crystal; symmetry; system; lab value; functional; theoretical E_g [eV]
W6RhPt; P4/mmm; +2% biaxial strain in the (001) plane, other dimensions held; -; r2SCAN; 0.0
ordered HfS1.5Se0.5; P3m1, #156; -; -; HSEsol; 1.1
Ba2N (dibarium nitride); R-3m, #166; P = 0.5 GPa; Ba2N (R-3m) at ambient pressure: band gap = 0 eV (metallic, no gap); PBE; 0.0
Au2InSb3; Imm2, #44; -; -; revPBE+D3(BJ); 0.0